{"compound": "lead cadmium selenide PbCdSe2", "space_group": "#156", "method": "TPSS", "remark": "doubtful: it includes the strain energy of another functional's geometry", "ΔEf [eV atom⁻¹]": -0.46}
{"compound": "TaNbCo4", "space_group": "R-3m", "method": "AM05", "remark": "doubtful: it includes the strain energy of another functional's geometry", "ΔEf [eV atom⁻¹]": -0.25}
{"compound": "NbZn2 intermetallic", "space_group": "#227", "method": "MS2", "ΔEf [eV atom⁻¹]": -0.22}
{"compound": "Ge4SSeTe2", "space_group": "#6", "method": "rVV10", "ΔEf [eV atom⁻¹]": -0.18}
{"compound": "AgCuHg", "space_group": "Imma", "method": "DFT (PBEsol)", "ΔEf [eV atom⁻¹]": 0.12}
{"compound": "titanium iron nitride TiFe3N", "space_group": "#221", "method": "DFT (PBEsol)", "remark": "doubtful", "ΔEf [eV atom⁻¹]": -0.37}
{"compound": "ScVO2Se2", "space_group": "#187", "method": "PBE+D3(BJ)", "ΔEf [eV atom⁻¹]": -1.25}
{"compound": "PtHgIn", "space_group": "P3m1", "system": "P3m1 order with 33% unlike pairs", "method": "DFT-LDA", "remark": "doubtful: it includes the strain energy of another functional's geometry", "ΔEf [eV atom⁻¹]": -0.25}
{"compound": "Cd3SSeTe", "space_group": "#44", "method": "PBE+D3(BJ)", "remark": "doubtful: it includes the strain energy of another functional's geometry", "ΔEf [eV atom⁻¹]": -0.51}
{"compound": "tantalum niobium sulfide Ta3NbS8", "space_group": "#44", "method": "r2SCAN+rVV10", "remark": "doubtful: it includes the strain energy of another functional's geometry", "ΔEf [eV atom⁻¹]": -1.25}
{"compound": "FeAu2Ni4", "space_group": "R-3m", "method": "DFT (PBEsol)", "remark": "doubtful: it includes the strain energy of another functional's geometry", "ΔEf [eV atom⁻¹]": 0.23}
{"compound": "magnesium titanium sulfide MgTiS3", "space_group": "#99", "method": "vdW-DF-C09", "ΔEf [eV atom⁻¹]": -1.23}
{"compound": "zirconium molybdenum hafnium silicide Zr2MoHfSi4", "space_group": "#6", "method": "DFT-LDA", "ΔEf [eV atom⁻¹]": -0.77}
{"compound": "gold gallium antimonide AuGa8Sb", "space_group": "#21", "method": "DFT (PBE)", "ΔEf [eV atom⁻¹]": -0.04}
{"compound": "tin silicide Sn3Si", "space_group": "#160", "method": "DFT (PBE)", "ΔEf [eV atom⁻¹]": 0.12}
{"compound": "B1 hafnium mononitride", "method": "DFT (PBEsol)", "remark": "doubtful", "ΔEf [eV atom⁻¹]": -1.89, "lab value": "formation enthalpy -1.938 eV/atom (298 K)"}